Task: estimate the GW (G0W0 from PBE) result for 1T-HfS2 (space group P-3m1) (-3% biaxial strain in the (0001) plane).
Answer: theoretical band gap E$_{g}$ 1.44 eV
Measurements on unstrained HfS2 (P-3m1) find a band gap of 1.96 eV.

Q: What does PBE+U give for Na4Li2Co3O6 (space group C2/c)?
A: The a is 11.69 Å, the unit-cell parameter b is 12.27 Å, the cell parameter along the c axis is 6.064 Å and the angle β between the conventional lattice vectors a and c is 119.9 deg.

Task: estimate the LDA result for trigonal selenium (remark: doubtful: it relaxed to a cell whose proportions differ from the given one's by over 8%).
Answer: V/N 23.0 A^3/atom
In the lab, Se (P3121) shows a volume of 27.10 Å³/atom (diffraction).

Task: estimate the PBE result for monoclinic LiV$_{2}$O$_{4}$ (space group P2/m).
Answer: net magnetic moment μ 0.43 μB per atom

Task: estimate the GW (G0W0 from PBE) result for Se5S (space group P1) (-1% uniaxial strain along [001]).
Answer: theoretical minimum direct energy gap 1.975 eV

Task: estimate the CHGNet 0.3.0 (machine-learned potential) result for GaP (space group R-3m) (-2.4% biaxial strain in the (10-10) plane).
Answer: V/N 20.6 A^3/atom
In experiments on unstrained GaP (F-43m), the volume is 20.24 Å³/atom (diffraction).

Task: estimate the r2SCAN result for Ti3N2O3 (space group Cm) (-1% biaxial strain in the (010) plane) (remark: doubtful).
Answer: direction-averaged hole mass m$_{h}$ (harmonic mean) 1.308 m0

Q: What does MACE-MPA-0+D3(BJ) (machine-learned potential) give for CdBe4STe4 (space group Imm2)?
A: The Voigt–Reuss–Hill shear modulus is 32.74 GPa and the E$_{Hill}$ is 83.93 GPa.

Task: estimate the MACE-MPA-0 (machine-learned potential) result for YHfRu2 (space group P4/mmm) (-1.2% biaxial strain in the (001) plane).
Answer: V/N 18.2 A^3/atom

Q: What does SevenNet-l3i5 (machine-learned potential) give for HfTaC2 (space group P4/mmm)?
A: The V/N is 11.8 A^3/atom.

Task: estimate the SevenNet-l3i5 (machine-learned potential) result for monoclinic HfZrNb$_{2}$O$_{8}$ (space group Pm) (remark: doubtful: it relaxed to a cell whose proportions differ from the given one's by over 8%).
Answer: compression modulus 106 GPa

Task: estimate the r2SCAN result for a nanosheet of Re$_{3}$S$_{4}$Se$_{2}$.
Answer: electronic DOS in a window of about ±0.2 eV centered on the Fermi energy 0.318 states/eV per atom

Q: What does PBE+U give for monoclinic NaFeSe$_{2}$O$_{8}$ (space group C2/m)?
A: The V/N is 14.3 A^3/atom.
When it is measured, the volume is 13.34 Å³/atom (diffraction).

Q: What does PBE give for a nanosheet of ordered WSe$_{1.5}$S$_{0.5}$ (uniaxial strain of +2% parallel to the shortest primitive vector)?
A: The direction-averaged hole mass m$_{h}$ (harmonic mean) is 0.423 m0, the E$_{strain}$ is 4.325 meV atom⁻¹ and the uniaxial stress (tension positive) is 2.214 N/m.

Q: What does MACE-MPA-0 (machine-learned potential) give for rhombohedral ordered Sn$_{0.5}$Ge$_{0.5}$Te (space group R$\bar{3}$m) ((0001) biaxial strain, ε = +1.2%)?
A: The lowest ω$_{opt}$(Γ) (< 0 if imaginary) is -48.90 cm^-1.

Task: estimate the PBEsol result for hexagonal MnBi (manganese bismuth) (space group P6$_{3}$/mmc) ((0001) biaxial strain, ε = +2.4%).
Answer: V/N 22.3 A^3/atom
Experiment gives unstrained MnBi (P63/mmc) a volume of 24.50 Å³/atom (diffraction).

Task: estimate the SCAN result for cubic CsI (cesium iodide) (space group Fm$\bar{3}$m).
Answer: E$_{Hill}$ 12.21 GPa and C$_{11}$ 25.18 GPa
Experimentally, CsI (Pm-3m) has a Young's modulus of 18 GPa.

Q: What does PET-OMAD-S (machine-learned potential) give for wurtzite aluminum arsenide (space group P6$_{3}$mc)?
A: The compression modulus is 70 GPa.
Experiment gives AlAs (zincblende, F-43m) a bulk modulus of 77 GPa.

Task: estimate the GFN1-xTB (tight binding) result for Pb3SnSe4 (space group P4/mmm).
Answer: V/N 25.0 A^3/atom

Q: What does GFN1-xTB (tight binding) give for WMoSe4 (space group Pmma) (-1% biaxial strain in the (100) plane)?
A: The V/N is 19.0 A^3/atom.

Task: estimate the LDA result for cubic Si (silicon) (space group Ia$\bar{3}$).
Answer: energy relative to the diamond cubic phase 121.5 meV atom⁻¹

Q: What does GLLB-SC give for orthorhombic ordered Ge$_{0.5}$Si$_{0.5}$O$_{2}$ (space group C222$_{1}$) (-1% uniaxial strain parallel to [001])?
A: The direction-averaged hole mass m$_{h}$ (harmonic mean) is 2.639 m0.

Q: What does PBEsol give for GeSi7 (space group Pmm2)?
A: The longest center-to-vertex distance in the Si coordination polyhedron is 2.396 Å.

Task: estimate the r2SCAN+rVV10 result for trigonal TaSnSe$_{4}$ (space group P$\bar{3}$m1).
Answer: electronic DOS in a window of about ±0.2 eV centered on the Fermi energy 0.327 states/eV per atom